First-principles data

* Ge2SiN4 (space group R3m), +4.5% biaxial strain in the (11-20) plane: GLLB-SC orientationally averaged effective hole mass (harmonic average) 1.018 m₀
* W2MoSe6, atomically thin sheet, on the lattice of W2MoS6: PBEsol (remark: doubtful) electron band mass 0.51 m₀
* AsGaSc2N4 (space group Pm): MACE-MPA-0 (machine-learned potential) bulk modulus 78 GPa
* InGa2SbAs2 (space group P3m1): optB88-vdW C44 24.98 GPa, Hill-averaged Poisson ratio 0.267, theoretical Vickers hardness (Hv, empirical model) 4.225 GPa, longitudinal wave speed cL in a polycrystal 4.089 km/s, transverse elastic wave velocity in the polycrystal 2.306 km/s, Debye temperature from elastic constants 252.5 K
* Ca2ZrHfO6 (space group P4/mmm): SCAN (remark: doubtful: it includes the strain energy of another functional's geometry) heat of formation -3.54 eV/atom
* La5Re3CoO16 (space group P-1): PBE+U net magnetization 0.04 μB/atom; vs expt.: saturation moment per atom 0.052 μB (powder, in a saturating field, 2 K, SQUID magnetization at 5 T)
* Ga2PAs (space group Cm): PET-OMat-S+D3(BJ) (machine-learned potential) bulk modulus 74 GPa
* Mn2CoPt (space group P4/mmm): PBEsol min. optical phonon freq. at Γ (imag. as negative) 149.7 cm^-1